r²SCAN predicts that the neutral strontium vacancy (V_Sr) in strontium copper fluoride (Sr2CuF6) (space group Cmce) (36-atom cell) has a maximum local spin moment of 0.435 Bohr magnetons. r²SCAN gives a rhenium substitutional on niobium (Re_Nb) in barium strontium niobium oxide (Ba3SrNb2O9) (space group P-3m1) (25% Re) (remark: doubtful: differences from other cells or methods may come from unequal k-meshes, smearings or other settings) a maximum local spin moment of 0.974 Bohr magnetons. r²SCAN predicts that a bromine substitutional on oxygen (Br_O) (1-fold site) in barium titanium vanadium oxide (BaTiV2O8) (space group P-3m1) (1 in 24) (remark: doubtful: the run may have ended in a false, metastable or unconverged electronic or spin state) has a maximum local spin moment of 0.500 Bohr magnetons. AM05 predicts that wolframite-type NiMoO4 (space group P2/c) (remark: not the ground state) has a maximum local spin moment of 1.483 Bohr magnetons. Experimentally, NiMoO4 (C2/m) has an ordered moment of 1.45 μB (for Ni, 1.5 K, neutron powder diffraction). r²SCAN predicts that a film with its surfaces parallel to the (10-10) planes of rubidium vanadium bromide (RbVBr3) (about 13 Å thick, with Cs for the outermost Rb) has a maximum local spin moment of 2.643 Bohr magnetons. PBEsol+U gives Ag2MnSnS4 (space group I-4) a maximum local spin moment of 4.485 Bohr magnetons. DFT-LDA gives molybdenum bismuth fluoride (MoBiF6) (space group R-3) a maximum local spin moment of 2.859 Bohr magnetons. GGA-PBEsol gives the (010) surface of sodium gold cobalt oxide (Na2AuCoO4) (space group Amm2) (7.2 Å film) (remark: not the ground state) a maximum local spin moment of 1.514 Bohr magnetons. PBEsol+SOC predicts that intermetallic Mg4Ce2PtCu (space group Pm) has a maximum local spin moment of 0.671 Bohr magnetons and a highest atom-resolved orbital moment mL in absolute value of 0.747 Bohr magnetons. r²SCAN gives cesium manganese selenide (Cs2MnSe2) (space group Ibam) (remark: not the ground state) a maximum local spin moment of 4.450 Bohr magnetons. HSEsol gives a 2D form of MnSn2O2Cl2 (space group C2/m) (2 layers) (remark: not the ground state) a maximum local spin moment of 4.335 Bohr magnetons. HSE gives the (010) surface of fergusonite CeNbO4 (5.6 Å film) a maximum local spin moment of 0.920 Bohr magnetons.